DFT results

Within r²SCAN, Y<sub>4</sub>SiTe<sub>3</sub> [Cmmm, orthorhombic] is found to have a bulk modulus K of 64 GPa. Within r²SCAN, Ti<sub>3</sub>Ga [I4/mmm, tetragonal] is found to have a site magnetic moment (max.) of 0.57 Bohr magnetons, a volume magnetization μ<sub>0M</sub> of 0.00 T and a magnitude of the spin polarization at the Fermi level of 0.00 %. LiFeCrO<sub>4</sub> [Pnma, orthorhombic] was studied in r²SCAN+U, where its calculated band gap equals 1.33 eV. Ni4GeAs3 [P63/mmc] was studied in r²SCAN+rVV10, where its cell volume per atom equals 13.8 Å^3/atom. K<sub>5</sub>H(CN<sub>2</sub>)<sub>2</sub> [P4/ncc, tetragonal] was studied in HSE06, where its calculated band gap equals 5.28 eV. Within r²SCAN, CoAlO<sub>3</sub> [R3c, rhombohedral] is found to have a bulk modulus K of 265 GPa. Within HSE06, copper indium sulfide (CuInS<sub>2</sub>) [Cm, monoclinic] is found to have a heat of formation of -0.60 eV per atom. Experiment gives CuInS2 (I-42d) a formation enthalpy of -222 kJ/mol (give or take 0.034, from 902 to 1,110 K, by Knudsen-cell mass spectrometry). K2ZnZrSe3S [Pm] was studied in r²SCAN, where its cell volume per atom equals 25.8 Å^3/atom. Pt<sub>4</sub>Bi<sub>3</sub>Sb<sub>5</sub> [R3, rhombohedral] was studied in PBEsol, where its net magnetization equals 0.00 μB per atom. Hf6Os5Ag2 [I4/mmm] was studied in r²SCAN, where its cell volume per atom equals 17.4 Å^3/atom. Y<sub>2</sub>ScAlO<sub>6</sub> [P2<sub>1</sub>/c, monoclinic] was studied in HSE06, where its net magnetization equals 0.00 μB per atom. Within RPBE, corundum-type vanadium sesquioxide (01-12) is found to have a DFT (RPBE) adsorption energy for H* of 0.37 eV. The (0001) surface of Cu2ReCl6 [R-3] (slab: large) was studied in r²SCAN, where its CO adsorption energy using the regularized-restored SCAN (r²SCAN) functional equals -0.74 eV. AgPbBiO<sub>2</sub>Te [P4/nmm, tetragonal] was studied in r²SCAN+rVV10, where its heat of formation equals -0.86 eV per atom. Within HSE06, NaLi<sub>2</sub>Sr<sub>8</sub>Cu<sub>2</sub>Si<sub>4</sub>Cl<sub>5</sub> [P2/m, monoclinic] is found to have a calculated band gap of 0.32 eV. Ti<sub>2</sub>FeCo [Fm-3m, cubic] was studied in r²SCAN, where its heat of formation equals -0.32 eV per atom. CdZn2Sn3N6 [C2] was studied in HSE06, where its calculated band gap equals 1.00 eV. TlAg<sub>47</sub>S<sub>24</sub> [Pm, monoclinic] was studied in r²SCANh, where its calculated band gap equals 1.77 eV. PbTa<sub>7</sub>O<sub>19</sub> [P-6c2, hexagonal] was studied in r²SCAN, where its heat of formation equals -2.91 eV per atom. Within r²SCAN+rVV10, Cu2HfI6 [P-3] is found to have a modulus of rigidity of 9 GPa and an E of 23 GPa. Within HSE06, Li<sub>2</sub>CaOS [P6<sub>3</sub>/mmc, hexagonal] is found to have a calculated minimum direct band gap of 4.93 eV. HfGe3O8 [P-3m1] was studied in PBEsol, where its net magnetization equals 0.00 μB per atom. Within r²SCAN, ordered Cs<sub>2</sub>Ba<sub>0.5</sub>Sr<sub>0.5</sub>ThO<sub>4</sub> (001) [C2/m, monoclinic] is found to have a semilocal IP of 1.71 eV and a semilocal electron affinity χ = E<sub>vac</sub> − E<sub>C</sub> of -0.92 eV. Within r²SCAN, Heusler Co<sub>2</sub>FeSn [Fm-3m, cubic] is found to have a heat of formation of -0.05 eV per atom.